trigonal Tb$_2$NCl$_2$ [P$\bar{3}$m1] / r2SCAN+D4 / mean atomic volume 21 Å³ per atom
orthorhombic YTi$_4$N$_6$ [Cmcm] / DFT-r2SCAN / mean atomic volume 10 Å³ per atom
cubic Ta$_3$Mo [Fm$\bar{3}$m] / DFT-r2SCAN / mean atomic volume 17 Å³ per atom
monoclinic Y$_2$Al$_2$Ge$_3$ [C2/m] / DFT-r2SCAN / mean atomic volume 21 Å³ per atom
CaTiN2 [P4/nmm] / r2SCAN+rVV10 / mean atomic volume 13 Å³ per atom [measured: CaTiN2 (Pmmn): volume = 13.41 Å³/atom (293 K, diffraction)]
tetragonal Nb$_2$MoB$_2$ [P4/mbm] / DFT-r2SCAN / mean atomic volume 12 Å³ per atom
orthorhombic CdIn$_2$GeN$_4$ [Pmn2$_1$] / HSE06+D3 / mean atomic volume 14 Å³ per atom
rhombohedral MgAl$_2$O$_4$ [R3m] / DFT-r2SCAN / mean atomic volume 9 Å³ per atom [measured: MgAl2O4 (Fd-3m): volume = 9.87 Å³/atom (diffraction)]
tetragonal LiCu$_2$Se$_2$ [P$\bar{4}$m2] / DFT-r2SCAN / mean atomic volume 19 Å³ per atom
cubic MgAuIn [F$\bar{4}$3m] / DFT-r2SCAN / mean atomic volume 22 Å³ per atom
orthorhombic ScSbTe$_3$ [Pnma] / r2SCAN+rVV10 / mean atomic volume 33 Å³ per atom
tetragonal Mg$_2$HgZn$_2$Se$_5$ [I$\bar{4}$m2] / DFT-r2SCAN / mean atomic volume 25 Å³ per atom
ZrSiO4 [I41/amd] / DFT-r2SCAN / mean atomic volume 11 Å³ per atom [measured: volume = 10.94 Å³/atom (diffraction)]
cubic BaSrMgWO$_6$ [F$\bar{4}$3m] / DFT-HSE06 / mean atomic volume 13 Å³ per atom
tetragonal BeZnSi$_2$P$_4$ [I$\bar{4}$] / r2SCANh / mean atomic volume 18 Å³ per atom
orthorhombic MnCoSi [Pnma] / DFT-r2SCAN / mean atomic volume 12 Å³ per atom [measured: volume = 12.27 Å³/atom (diffraction)]
BiWSbO6 [C2], no spin / DFT-r2SCAN / mean atomic volume 14 Å³ per atom
ScInTe3 [C2/m] / DFT-r2SCAN / mean atomic volume 34 Å³ per atom
palmierite-type Sr$_3$V$_2$O$_8$ / PBE0 / mean atomic volume 14 Å³ per atom [measured: volume = 14.10 Å³/atom (diffraction)]
orthorhombic CuMg$_{14}$HgO$_{16}$ [Pmmm] / r2SCAN+U / mean atomic volume 10 Å³ per atom
trigonal Rh$_2$In$_3$ [P$\bar{3}$m1] / DFT-r2SCAN / mean atomic volume 19 Å³ per atom
monoclinic Na$_4$MgSi$_2$Se$_6$ [C2] / DFT-r2SCAN / mean atomic volume 24 Å³ per atom
tetragonal CuHg$_2$AlSe$_4$ [I$\bar{4}$] / DFT-r2SCAN / mean atomic volume 25 Å³ per atom
tetragonal Cu$_2$GaBSe$_4$ [I$\bar{4}$] / DFT-HSE06 / mean atomic volume 20 Å³ per atom
orthorhombic Sc$_2$TiO$_5$ [Cmc2$_1$] / DFT-r2SCAN / mean atomic volume 12 Å³ per atom
orthorhombic InGaSeS$_2$ [Cmc2$_1$] / r2SCAN+rVV10 / mean atomic volume 23 Å³ per atom
Ca2CuN2 [I4/mmm] / r2SCAN+rVV10 / mean atomic volume 15 Å³ per atom
tetragonal SrCu$_9$Zn$_2$ [I4$_1$/amd] / DFT-PBEsol / mean atomic volume 14 Å³ per atom
monoclinic Cu$_2$NiGeO$_5$ [C2/m] / r2SCAN+U / mean atomic volume 12 Å³ per atom
monoclinic KAu(SO$_4$)$_2$ [C2/c] / r2SCAN+rVV10 / mean atomic volume 13 Å³ per atom [measured: volume = 13.87 Å³/atom (diffraction)]
rhombohedral CdInSbTe [R3m] / DFT-HSE06 / mean atomic volume 35 Å³ per atom
CuZn2AlS4 [I-4] / r2SCAN+rVV10 / mean atomic volume 19 Å³ per atom